| Compound | Space group | Case | lab value | Theory | Remark | Result |
|---|---|---|---|---|---|---|
| tetragonal AgBi₃As₂Te₂ | P4̄m2 | - | - | r²SCAN | - | theoretical energy band gap 0.00 eV |
| orthorhombic BrI | Cmcm | unrelaxed symmetry: Cmcm | BrI (Cmc21): formation enthalpy -10.5 kJ/mol (298 K) | HSE06+D3(BJ) | doubtful: it includes the strain energy of another functional's geometry | formation enthalpy -0.35 eV atom⁻¹ |
| monoclinic C₂H₄N₂O₂ | P2₁/c | external pressure of 1.5 GPa | C2H4N2O2 (P21/c) at ambient pressure: volume 9.30 Å³/atom (diffraction) | r2SCAN+D3(BJ) | - | V/N 8.1 A^3/atom |
| BaCr2O5 | Pmmn | +4.5% uniaxial strain along [001], other dimensions held | - | HISS | - | magnetic moment 0.00 Bohr magnetons per atom |